{"formula": "Cr2HgSe4", "sg": "I41/amd", "xc": "r2SCAN meta-GGA", "lattice constant a [Å]": 7.657, "lattice constant c [Å]": 10.82}
{"formula": "GaRu2Sc4Sn", "sg": "R-3m", "case": "arsenic-on-tin substitution (AsSn), 1 in every 4 substituted", "xc": "r2SCAN+SOC", "substitution energy [eV]": -0.77}
{"formula": "As4BeMgSn2", "sg": "I-4", "case": "strontium-on-magnesium substitution (SrMg), 1 in every 4 substituted", "xc": "r2SCAN+rVV10", "remark": "doubtful: it includes the strain energy of another functional's geometry", "substitution energy [eV]": 0.63}
{"formula": "Cu4In", "sg": "C2/c", "case": "Sn substituting for In, 1 in 6", "xc": "HSE06 hybrid DFT", "density of states within about 0.4 eV of the Fermi level [states/eV per atom]": 0.232}
{"formula": "V6IrAl", "sg": "Pm-3", "case": "Ag substituting for Ir, 1 in 4", "xc": "r2SCAN+SOC", "substitution energy [eV]": 3.53}
{"formula": "IrNb3Pt2", "sg": "P4/mmm", "case": "(101) face, 5.5 Å thick film", "xc": "PET-OMat-S (machine-learned potential)", "surface energy [J/m2]": 2.22}
{"formula": "FeNTi3", "sg": "Cmcm", "case": "phosphorus-on-nitrogen substitution (PN), 1 in every 6 substituted", "xc": "WC", "remark": "doubtful: it includes the strain energy of another functional's geometry", "substitution energy [eV]": 3.50}
{"formula": "As3N2Ni4SbSr4", "sg": "P1", "xc": "HSE06 hybrid DFT", "remark": "doubtful: it includes the strain energy of another functional's geometry", "formation energy [eV/atom]": -0.59}
{"formula": "S3Zr", "sg": "P21/m", "xc": "DD-RSH-CAM", "calculated widest gap near the Fermi level [eV]": 2.213, "calculated gap between filled and empty levels [eV]": 2.213, "experimental value": "band gap = 2.0 eV (roughly, at an unstated temperature)"}
{"formula": "CoMoTa2", "sg": "P4/mmm", "case": "(110) face, 6.7 Å thick film", "xc": "DFT (PBEsol)", "density of states within about 0.2 eV of the Fermi level [states/eV per atom]": 0.964}
{"formula": "BaCoO6Os", "sg": "P312", "case": "(11-20) face, 10.2 Å thick film", "xc": "DFT (PBEsol)", "net magnetic moment [μB/atom]": 0.11}
{"formula": "Al2Se4Zn", "sg": "I-42m", "case": "(101) face, 14.6 Å thick film", "xc": "r2SCAN meta-GGA", "ionization energy [eV]": 6.27}
{"formula": "BaCa2P2", "sg": "P-3m1", "case": "(10-11) surface, 7.2 Å film", "xc": "r2SCAN+D3(BJ)-ATM+SOC", "remark": "doubtful: it includes the strain energy of another functional's geometry", "surface energy [J/m2]": 0.59}
{"formula": "RbNbCl6", "sg": "R-3", "xc": "AM05", "remark": "doubtful: it includes the strain energy of another functional's geometry", "formation energy [eV/atom]": -1.45}
{"formula": "CoIr8Rh2", "sg": "C2/m", "case": "(100) face, 13.2 Å thick film", "xc": "r2SCAN meta-GGA", "work function [eV]": 4.84}
{"formula": "IrLa2Pd", "sg": "P4/mmm", "xc": "r2SCAN+SOC", "density of states within about 0.2 eV of the Fermi level [states/eV per atom]": 0.571, "mean Fermi velocity [10⁵ m/s]": 4.945}